First-principles data

Crystal; Theory; Cell volume per atom [Å^3/atom]; measured
Si; PET-OMat-S (machine-learned potential); 20.4; volume = 20.02 Å³/atom (298 K, diffraction)